Computed values

## tetragonal Cu2BeSiTe4 (I-4)
hybrid DFT (HSE06) results
calculated E_g: 1.36 eV

## tetragonal TbBi2O4Br (P4/mmm)
hybrid DFT (HSE06) results
remark: 4f levels left out
calculated E_g: 2.24 eV

## AsSe2 (C2/m)
hybrid DFT (HSE06) results
calculated E_g: 0.68 eV

## thortveitite (Sc2Si2O7) (C2/m)
DD-RSH-CAM results
calculated E_g: 8.74 eV

## Al15RuW8O48 (P312)
hybrid DFT (HSE06) results
calculated E_g: 1.98 eV

## HfGeO4 (I41/amd)
DFT (r2SCAN) results
calculated E_g: 5.06 eV

## tiemannite (HgSe)
hybrid DFT (HSE06) results
calculated E_g: 0.00 eV
expt.: band gap 0.0 eV (zero-gap material)

## CdSnO3 (Pnma)
HSEsol results
calculated E_g: 2.72 eV
expt.: optical gap 3.0 eV (at an unstated temperature)

## orthorhombic FeIn12V3O28 (Imm2)
hybrid DFT (HSE06) results
calculated E_g: 2.47 eV

## monoclinic CeZr11O24 (Cm)
hybrid DFT (HSE06) results
calculated E_g: 3.97 eV

## Y16C28O (P1), no spin
DFT (r2SCAN) results
calculated E_g: 0.94 eV

## WNi (P21/m)
DFT (r2SCAN) results
calculated E_g: 0.00 eV

## AgCo2Te4 (Fd-3m)
DFT (r2SCAN) results
calculated E_g: 0.00 eV

## orthorhombic Sr5Bi2O2 (Ima2)
hybrid DFT (HSE06) results
calculated E_g: 1.59 eV

## monoclinic AgCr3O8 (C2/m)
hybrid DFT (HSE06) results
calculated E_g: 2.86 eV

## monazite-type LaVO4
DFT (r2SCAN) results
calculated E_g: 3.94 eV
expt.: band gap 3.5 eV (monoclinic monazite, powder)